At the r2SCAN meta-GGA level, Sc3CS2 (space group #71) (remark: metallic, and in good metals electrons carry most of the heat) shows a B/G of 1.35, a longitudinal sound velocity of 8.04 km/s, a transverse elastic wave velocity vt of 4.91 km/s, an average sound speed v_avg of 5.42 km/s, a Debye temperature (ΘD) of 639 K and a glass limit of κ_lat of 1.6 W/mK. At the r²SCAN+rVV10 level, Cr2TiSe6 (space group C2/m) (remark: metallic, and in good metals electrons carry most of the heat) shows a B/G of 2.77, a longitudinal sound velocity of 3.30 km/s, a transverse elastic wave velocity vt of 1.63 km/s, an average sound speed v_avg of 1.83 km/s, a Debye temperature (ΘD) of 196 K and a glass limit of κ_lat of 0.47 W/mK. At the r2SCAN meta-GGA level, TaCu (space group P4/nmm) (remark: metallic, and in good metals electrons carry most of the heat) shows a B/G of 4.74, a longitudinal sound velocity of 4.18 km/s, a transverse elastic wave velocity vt of 1.70 km/s, an average sound speed v_avg of 1.92 km/s, a Debye temperature (ΘD) of 233 K and a glass limit of κ_lat of 0.70 W/mK. According to r2SCAN meta-GGA, BaLaAg10 (space group Pmmm) (remark: metallic, and in good metals electrons carry most of the heat) has a B/G of 3.26, a longitudinal sound velocity of 3.42 km/s, a transverse elastic wave velocity vt of 1.60 km/s, an average sound speed v_avg of 1.80 km/s, a Debye temperature (ΘD) of 191 K and a glass limit of κ_lat of 0.47 W/mK. At the r²SCAN+rVV10 level, TcBr2 (space group #12) shows a B/G of 2.29, a longitudinal sound velocity of 2.53 km/s, a transverse elastic wave velocity vt of 1.33 km/s, an average sound speed v_avg of 1.48 km/s, a Debye temperature (ΘD) of 147 K and a glass limit of κ_lat of 0.32 W/mK. According to r²SCAN+U, layered LiFeO2 (space group R-3m) has a B/G of 1.65, a longitudinal sound velocity of 7.42 km/s, a transverse elastic wave velocity vt of 4.29 km/s, an average sound speed v_avg of 4.76 km/s, a Debye temperature (ΘD) of 678 K and a glass limit of κ_lat of 2.0 W/mK. As measured, LiFeO2 (alloy, Fm-3m) has a Debye temperature of 592 K (calorimetric, T³ term of low-temperature heat capacity). According to r2SCAN meta-GGA, ScTa2Ru (space group Immm) (remark: metallic, and in good metals electrons carry most of the heat) has a B/G of 2.12, a longitudinal sound velocity of 4.83 km/s, a transverse elastic wave velocity vt of 2.60 km/s, an average sound speed v_avg of 2.90 km/s, a Debye temperature (ΘD) of 333 K and a glass limit of κ_lat of 0.83 W/mK. At the r2SCAN meta-GGA level, Hf2In2C (space group #166) (remark: metallic, and in good metals electrons carry most of the heat) shows a B/G of 1.87, a longitudinal sound velocity of 4.31 km/s, a transverse elastic wave velocity vt of 2.41 km/s, an average sound speed v_avg of 2.68 km/s, a Debye temperature (ΘD) of 297 K and a glass limit of κ_lat of 0.70 W/mK. At the r2SCAN meta-GGA level, Ba2CaF6 (space group #71) shows a B/G of 2.71, a longitudinal sound velocity of 4.73 km/s, a transverse elastic wave velocity vt of 2.35 km/s, an average sound speed v_avg of 2.64 km/s, a Debye temperature (ΘD) of 302 K and a glass limit of κ_lat of 0.78 W/mK. According to r2SCAN meta-GGA, CaSeO3 (space group #4) has a B/G of 1.49, a longitudinal sound velocity of 3.60 km/s, a transverse elastic wave velocity vt of 2.14 km/s, an average sound speed v_avg of 2.37 km/s, a Debye temperature (ΘD) of 276 K and a glass limit of κ_lat of 0.67 W/mK. According to r2SCAN meta-GGA, FeIr4ZnGa2 (space group #123) (remark: metallic, and in good metals electrons carry most of the heat) has a B/G of 2.33, a longitudinal sound velocity of 5.01 km/s, a transverse elastic wave velocity vt of 2.62 km/s, an average sound speed v_avg of 2.93 km/s, a Debye temperature (ΘD) of 365 K and a glass limit of κ_lat of 1.0 W/mK. At the r2SCAN meta-GGA level, LaNi4As3 (space group #123) (remark: metallic, and in good metals electrons carry most of the heat) shows a B/G of 3.36, a longitudinal sound velocity of 4.23 km/s, a transverse elastic wave velocity vt of 1.95 km/s, an average sound speed v_avg of 2.20 km/s, a Debye temperature (ΘD) of 260 K and a glass limit of κ_lat of 0.71 W/mK. At the r2SCAN meta-GGA level, Hf3Nb2B6 (space group #65) (remark: metallic, and in good metals electrons carry most of the heat) shows a B/G of 1.19, a longitudinal sound velocity of 7.03 km/s, a transverse elastic wave velocity vt of 4.43 km/s, an average sound speed v_avg of 4.87 km/s, a Debye temperature (ΘD) of 642 K and a glass limit of κ_lat of 1.7 W/mK. At the r²SCAN+rVV10 level, InSiS3 (space group #12) shows a B/G of 1.81, a longitudinal sound velocity of 4.02 km/s, a transverse elastic wave velocity vt of 2.27 km/s, an average sound speed v_avg of 2.52 km/s, a Debye temperature (ΘD) of 269 K and a glass limit of κ_lat of 0.61 W/mK. According to r2SCAN meta-GGA, CaTiSeO6 (space group P-31c) has a B/G of 2.07, a longitudinal sound velocity of 6.96 km/s, a transverse elastic wave velocity vt of 3.77 km/s, an average sound speed v_avg of 4.21 km/s, a Debye temperature (ΘD) of 548 K and a glass limit of κ_lat of 1.5 W/mK. According to r2SCAN meta-GGA, ZrNiIn (space group #189) (remark: metallic, and in good metals electrons carry most of the heat) has a B/G of 1.93, a longitudinal sound velocity of 5.27 km/s, a transverse elastic wave velocity vt of 2.92 km/s, an average sound speed v_avg of 3.25 km/s, a Debye temperature (ΘD) of 371 K and a glass limit of κ_lat of 0.91 W/mK. At the r2SCAN meta-GGA level, YCo4B4 (space group P42/n) (remark: metallic, and in good metals electrons carry most of the heat) shows a B/G of 1.81, a longitudinal sound velocity of 7.57 km/s, a transverse elastic wave velocity vt of 4.27 km/s, an average sound speed v_avg of 4.75 km/s, a Debye temperature (ΘD) of 657 K and a glass limit of κ_lat of 1.9 W/mK. According to r2SCAN meta-GGA, Sc3Cu3Bi4 (space group #220) has a B/G of 1.98, a longitudinal sound velocity of 3.79 km/s, a transverse elastic wave velocity vt of 2.08 km/s, an average sound speed v_avg of 2.32 km/s, a Debye temperature (ΘD) of 248 K and a glass limit of κ_lat of 0.57 W/mK. At the r2SCAN meta-GGA level, SrGa4O7 (space group #15) shows a B/G of 2.72, a longitudinal sound velocity of 5.71 km/s, a transverse elastic wave velocity vt of 2.84 km/s, an average sound speed v_avg of 3.19 km/s, a Debye temperature (ΘD) of 391 K and a glass limit of κ_lat of 1.1 W/mK. According to r2SCAN meta-GGA, Sr2Zn2As3 (space group #12) has a B/G of 1.49, a longitudinal sound velocity of 4.45 km/s, a transverse elastic wave velocity vt of 2.65 km/s, an average sound speed v_avg of 2.93 km/s, a Debye temperature (ΘD) of 303 K and a glass limit of κ_lat of 0.65 W/mK. According to r2SCAN meta-GGA, TaMn2Ni9 (space group #123) (remark: metallic, and in good metals electrons carry most of the heat) has a B/G of 1.98, a longitudinal sound velocity of 5.86 km/s, a transverse elastic wave velocity vt of 3.22 km/s, an average sound speed v_avg of 3.59 km/s, a Debye temperature (ΘD) of 474 K and a glass limit of κ_lat of 1.3 W/mK. At the r2SCAN meta-GGA level, BaAlF6 (space group #166) (remark: metallic, and in good metals electrons carry most of the heat) shows a B/G of 2.56, a longitudinal sound velocity of 4.68 km/s, a transverse elastic wave velocity vt of 2.37 km/s, an average sound speed v_avg of 2.66 km/s, a Debye temperature (ΘD) of 332 K and a glass limit of κ_lat of 0.92 W/mK. At the r²SCAN+rVV10 level, Sr2AlSbSe5 (space group #36) shows a B/G of 1.86, a longitudinal sound velocity of 3.94 km/s, a transverse elastic wave velocity vt of 2.20 km/s, an average sound speed v_avg of 2.45 km/s, a Debye temperature (ΘD) of 244 K and a glass limit of κ_lat of 0.52 W/mK. According to r2SCAN meta-GGA, Sr3P14 (space group #14) has a B/G of 1.67, a longitudinal sound velocity of 3.95 km/s, a transverse elastic wave velocity vt of 2.28 km/s, an average sound speed v_avg of 2.53 km/s, a Debye temperature (ΘD) of 262 K and a glass limit of κ_lat of 0.57 W/mK.